First-principles data

Calculations on ordered PbS0.375Se0.5Te0.125 (P4/mmm, tetragonal) with PET-OMat-S (machine-learned potential) yield an average volume per atom of 29.7 A^3/atom.
With LDA, we obtain for Ru3Co2Al5 (R-3m, rhombohedral) (at 12 GPa) an average volume per atom of 11.6 A^3/atom.
With r2SCAN+rVV10, we obtain for Sc4RuPd2Zn (R-3m, rhombohedral) an average volume per atom of 17.4 A^3/atom.
Calculations on Ba2SnIn (Cm, monoclinic) (-1.5% uniaxial deformation along [100]) with PET-MAD-S 1.6 (machine-learned potential) yield an average volume per atom of 45.6 A^3/atom.
Calculations on chalcostibite CuSbS2 (-3.6% uniaxial deformation along [010]) with PBEsol yield an average volume per atom of 19.7 A^3/atom. Measurements on unstrained CuSbS2 (Pnma) find a volume of 20.69 Å³/atom (diffraction).
Calculations on TiSHI (R3m, rhombohedral) with r2SCAN+D3(BJ) yield an average volume per atom of 17.3 A^3/atom.
Calculations on CaCdZnSi2 (I-4m2, tetragonal) with HSE06 yield an average volume per atom of 20.1 A^3/atom.
With rigid-ion Morse (force field), we obtain for ZnTiO3 (R-3, rhombohedral) (R-3 chemical order, 38% hetero-pairs) an average volume per atom of 10.5 A^3/atom.
Calculations on LiNbF6 (R-3) with SevenNet-l3i5 (machine-learned potential) (remark: doubtful) yield an average volume per atom of 15.9 A^3/atom.
Calculations on Hf4MnRh3 (P4/mmm) with PBEsol yield an average volume per atom of 16.4 A^3/atom.
With r2SCAN, we obtain for MgSc5Cu3Ni3 (Imm2, orthorhombic) an average volume per atom of 16.0 A^3/atom.
Calculations on VSi (P213, cubic) with HISS yield an average volume per atom of 12.7 A^3/atom.
With r2SCAN, we obtain for B4SbAsP2 (Pm, monoclinic) an average volume per atom of 13.6 A^3/atom.
With r2SCAN, we obtain for Ag2HgPbS2Te2 (C2, monoclinic) (+1% uniaxial deformation along [010]) an average volume per atom of 29.7 A^3/atom.
Calculations on La2MgN3 (Immm, orthorhombic) with MACE-MPA-0 (machine-learned potential) yield an average volume per atom of 16.2 A^3/atom.
With PET-OMat-S (machine-learned potential), we obtain for NiAl4 (I4/m, tetragonal) an average volume per atom of 14.6 A^3/atom.